Simulation summary

DFT-LDA gives ordered W0.5Mo0.5S2 (space group P-6m2, No. 187) ([1-100], [0001] shear strain component = +5.4%) (remark: doubtful) an average electron effective mass of 0.52 m₀.
r2SCAN+SOC gives TiTa2Nb2N5 (space group C2/m) a density of states within about 0.2 eV of the Fermi energy of 0.337 states/eV per atom.
GGA-PBEsol predicts that YSc2N3 (space group P4/mmm, No. 123) (ε_biax = +0.75% in the (100) plane) has a volume of 12.4 Å3/atom.
GGA-PBE gives Na2H2SbCl (space group Pm, No. 6) a ΔEf of -0.50 eV atom⁻¹.
PET-OMat-S (machine-learned potential) gives GaAl2P2Sb (space group P3m1, No. 156) a ΔEf of -0.32 eV atom⁻¹.
GW (G₀W₀@LDA) gives ordered Ge0.5Sn0.5O2 (space group Cmmm, No. 65) a calculated Eg^dir of 2.851 eV.
PBE+D3(BJ) predicts that ordered SnSSe0.5Te0.5 (space group P3m1, No. 156) (ε_biax = +1.5% in the (0001) plane, all other strains zero) has a mean nearest-neighbour distance of 2.720 Å, a shortest center-to-vertex distance in the Te coordination polyhedron of 2.931 Å and a d_max from Te to its first coordination shell of 2.931 Å.
WC gives MoSiC2 (space group P-4m2, No. 115) (ε_biax = +1% in the (001) plane) a density of states within about 0.2 eV of the Fermi energy of 0.681 states/eV per atom and a mean Fermi speed of 3.851 10⁵ m/s.
GGA-PBE predicts that Ge3N4 (space group P31c) (+3% biaxial strain in the (0001) plane) has a calculated Eg^dir of 1.658 eV.
GGA-PBE gives Fe7Co (space group Im-3m) a magnetic moment of 2.18 μ_B/atom.
GGA-PBEsol predicts that Ba2H3NO6 (space group P-62m, No. 189) (+1% strain applied along the [0001] axis) has a minimum optical phonon frequency ω_min at the Γ point (imaginary modes negative) of -44.64 cm-1, a mean clamped-ion dielectric constant of 2.975, a directionally averaged long-wavelength refractive index of 1.725 and an extraordinary minus ordinary refractive index of -0.049. Experimentally, unstrained Ba2H3NO6 (P-62m) has a size of the birefringence of 0.08 (at 589.6 nm, retardation in a polarizing microscope).
GGA-PBE predicts that Mn2AlBi (space group Pmn21) has a volume of 17.8 Å3/atom.
optB88-vdW predicts that HgGe2SnTe5 (space group P3m1, No. 156) has a volume of 30.8 Å3/atom.
SevenNet-0 (machine-learned potential) gives Ag2NiSn (space group Pmmn, No. 59) a minimum optical phonon frequency ω_min at the Γ point (imaginary modes negative) of 17.20 cm-1.
GGA-PBE gives BaSrTi2O6 (space group P4/mmm) (+2% uniaxial strain along [110]) an average electron effective mass of 0.60 m₀.
vdW-DF-C09 gives NiPt (space group R-3m, No. 166) a magnetic moment of 0.46 μ_B/atom. In the lab, Ni0.5Pt0.5 (alloy, Fm-3m) shows a saturation moment per atom of 0.22 μB (average moment per atom).
r2SCAN+rVV10 predicts that ZnCdCuO3 (space group P4mm, No. 99) has a ΔEf of -0.87 eV atom⁻¹.
PET-OMat-S (machine-learned potential) predicts that NaAg4Sb2 (space group R-3m, No. 166) (remark: without LO-TO splitting) has a highest optical phonon frequency at Γ of 141 cm-1.
GGA-PBEsol gives ordered Ba0.5Sr0.5HfO3 (space group P4/mmm, No. 123) ([110], [001] shear strain component = +2.4%) (remark: doubtful) an orientationally averaged effective hole mass (harmonic average) of 1.215 m₀.
r2SCAN meta-GGA predicts that NbWO4 (space group Pmn21, No. 31) (ε_biax = +3.6% in the (001) plane) has a density of states within about 0.4 eV of the Fermi energy of 0.455 states/eV per atom.
GGA-PBEsol gives LiNbO3-type MgSiO3 a ΔEf of -2.70 eV atom⁻¹. Measurements on MgSiO3 (Pbca) find a formation enthalpy of -1546 kJ/mol (298.15 K, critical evaluation of calorimetric and phase-equilibrium data).
DFT-LDA gives corundum-type Ti2O3 a volume of 10.0 Å3/atom. Measurements on it find a volume of 10.53 Å³/atom (diffraction).
GGA-PBE predicts that Co3Tl4In3 (space group Im-3m) has a lattice parameter a of 9.600 Å.
SevenNet-0+D3(BJ) (machine-learned potential) gives VCr2AlO6 (space group R3, No. 146) (ε_biax = -2% in the (0001) plane) (remark: not the ground state) an E_strained − E_unstrained of 7.277 meV per atom and an average in-plane stress (tensile positive) of -5.979 GPa.